At the PBE+D3(BJ) level, CdI2-type MgI2 shows an E_form of -1.39 eV per atom. Experiment gives MgI2 (P-3m1) a formation enthalpy of -359.8 kJ/mol (298 K). According to PBEsol, KCo2Ga9 in P6/mmm has an E_form of -0.29 eV per atom. According to MACE-MPA-0 (machine-learned potential), A15 Ta3Si has an E_form of -0.35 eV per atom. Experimentally, Ta3Si (P42/n) has a formation enthalpy of -0.399 eV/atom (298 K). According to PBEsol, ThRu2Sn2 in I4/mmm, No. 139 has an E_form of -0.30 eV per atom. According to PBE, cubic WO3 has an E_form of -2.14 eV per atom. As measured, WO3 (Pm-3m) has a formation enthalpy of -843 kJ/mol (ReO3 type). At the PBE level, ordered Mg0.25Zn0.75O in Pmc2_1, No. 26 (Pmc21 ordered phase, 42% dissimilar pairs) shows an E_form of -1.75 eV per atom. At the MACE-MPA-0 (machine-learned potential) level, Ti3Hf2CrN6 in P-6, No. 174 shows an E_form of -1.22 eV per atom. According to PBEsol, HfZr3Si4 in Pmmn has an E_form of -0.62 eV per atom. At the r2SCAN+D3(BJ) level, BiSbSe2Te in P2/m, No. 10 shows an E_form of -0.28 eV per atom. At the WC level, ZnTe in Cmcm (remark: doubtful: it includes the strain energy of another functional's geometry) shows an E_form of -0.15 eV per atom. Experiment gives ZnTe (F-43m) a formation enthalpy of -119.2 kJ/mol, or -0.6177 eV/atom (experimental value from handbooks). According to r2SCAN, TaMoN2 in P-3m1, No. 164 has an E_form of -0.79 eV per atom. At the revPBE level, PdCo3Ge2Si2 in Pm, No. 6 shows an E_form of -0.28 eV per atom. According to LDA, ZrNb2MoN4 in P3m1, No. 156 (remark: doubtful: it includes the strain energy of another functional's geometry) has an E_form of -1.33 eV per atom. At the optB88-vdW level, Nb3AlC2 in P6_3/mmc, No. 194 (remark: doubtful: it includes the strain energy of another functional's geometry) shows an E_form of -0.64 eV per atom. At the SevenNet-l3i5 (machine-learned potential) level, Pb2BiTaO6 in I4/m shows an E_form of -1.72 eV per atom. According to PBE, Sc5Al2N7 in R-3m, No. 166 has an E_form of -1.66 eV per atom.